DFT results

| formula | space group | method | volume [Å³ per atom] | expt. |
|---|---|---|---|---|
| NbAuIn₂ | No. 123 | HSE | 19.2 | - |
| zinc-blende ZnS | - | vdW-DF3-opt2 | 19.6 | volume = 19.09 Å³/atom (diffraction) |